Compound & Space group & System & Functional & Average volume per atom [Å³ per atom] & measured \\
\hline
K2Li2AsBr & R3m & - & DFT (LDA) & 30.3 & - \\
6H-SiC & - & started as P63mc & PET-OMat-S (machine-learned potential) & 10.5 & volume = 10.36 Å³/atom (6-layer polytype, diffraction) \\